DFT results

compound, space group, system, theory, remark, result, expt.
NdNiB, No. 129, -, r²SCAN+rVV10, 4f levels left out, theoretical band gap Eg 0.00 eV, -
Sc3TiAs4, No. 166, -, r2SCAN, -, G-modulus 65 GPa; E 160 GPa, -
half-Heusler ZrCoSb(110) slab, -, -, RPBE, -, energy of hydrogen adsorption with the revised Perdew–Burke–Ernzerhof (RPBE) functional -0.87 eV, -
Sc2SnO2, No. 139, -, r2SCAN, -, bulk modulus B 80 GPa, -
BaSiN2, No. 146, -, HSE06, -, theoretical minimum vertical gap between the valence and conduction bands 2.10 eV, "BaSiN2 (Cmce): band gap = 4.1 eV (powder, diffuse reflectance)"
La3MnSi5, No. 190, "v_Mn[0] center, Mn-rich", r2SCAN, -, E_form 0.28 eV, -
AcI3, No. 194, -, a fit to the RPA's screening (on r²SCAN's bands), -, screening wave vector 1.12 Å⁻¹, -
Ag2CdSiS4, No. 121, -, r2SCAN, -, formation energy per atom -0.56 eV/atom, -
Ti4Al3Bi, No. 129, -, r²SCAN+rVV10, -, formation energy per atom -0.29 eV/atom, -
La3SbSe3, No. 161, -, r2SCAN, -, bulk modulus B 60 GPa, -
Ba2WO2N2, No. 14, -, r2SCAN, -, G-modulus 31 GPa; E 81 GPa, -
LiBaLaWO6, No. 146, -, r2SCAN, -, magnetic moment per atom 0.00 μB/atom, -
Ta4Ru5, No. 139, -, r2SCAN, -, G-modulus 43 GPa; E 121 GPa, -
Lu4Cu3Ag(110) slab, No. 229, -, r2SCAN, -, surface formation energy 1.28 J m⁻², -
Zn7HfTaO4N5, Cc, -, HSE06, -, average volume per atom 12.7 Å^3/atom, -
Ti2Nb3O7(PO4)3, No. 13, -, r2SCAN, -, formation energy per atom -2.80 eV/atom, -
Fe7Pd3, No. 129, -, r2SCAN, -, average volume per atom 12.9 Å^3/atom, -
TiNbO3(PO4), No. 7, -, HSEsol, -, theoretical band gap Eg 3.79 eV, -
W10Ge10Si9, P-4, -, r2SCAN, -, density ρ 10.57 g/cm^3; energy relative to the most stable decomposition products 80 meV/atom; cohesive energy of the solid 5.60 eV/atom; DOS at EF 0.29 per eV per atom, -
CuCr2O4, I41/amd, start: r²SCAN+U, DFT (r²SCAN+U), -, band gap of the r2SCAN+U starting point for G0W0 0.79 eV, -
Hf2In3B2, No. 187, -, r2SCAN, -, formation energy per atom -0.48 eV/atom, -
SrCu9Si4(110) slab, No. 140, -, r2SCAN, -, WF 3.28 eV, -
TaPt9Ga2, No. 164, -, r2SCAN, -, G-modulus 89 GPa; E 240 GPa, -
CaLu2ZrS6, No. 12, -, r²SCAN+rVV10, -, formation energy per atom -2.21 eV/atom, -
SrNb2O6, Pbcn, -, HSE06, -, theoretical band gap Eg 5.48 eV, "SrNb2O6 (P21/c): band gap = 4.18 eV (powder, UV-vis diffuse reflectance absorption edge)"
La6Zn2O6Te2Se3, No. 44, As_Se center, "r²SCAN, against HSE06's band edges", -, deepest defect level measured from the nearest band edge 0.75 eV; depth of the impurity acceptor level above the top of the valence band 0.75 eV, -
alpha-BiB3O6, -, -, "a calculation of effective masses (r²SCAN on HSE06's structure, without spin-orbit coupling)", -, "splitting between the spin-up and spin-down conduction band minima 0.00 eV; energy of the next band above the CBM at the same k-point, relative to the CBM 1.70 eV; minimum energy spacing between the highest and second-highest valence bands near the band edge 0.44 eV; hole effective mass in the lightest direction 1.20 m_0; hole effective mass in the heaviest direction 34.99 m_0; depth of the highest opposite-spin valence state below the valence band maximum 0.00 eV", -
Ca3WO6, P21/c, (010) surface, r2SCAN, -, surface formation energy 1.13 J m⁻², -
Ba3Pd2, P63/mmc, -, PBEsol, -, G-modulus 10 GPa; E 27 GPa, -
Cu3AuP4N8, No. 81, -, r2SCAN, -, average volume per atom 10.0 Å^3/atom, -
Cr7Nb5O24, No. 35, -, r2SCAN, -, formation energy per atom -2.61 eV/atom, -
Ta2Co3Ge, No. 194, -, r2SCAN, -, G-modulus 109 GPa; E 281 GPa, -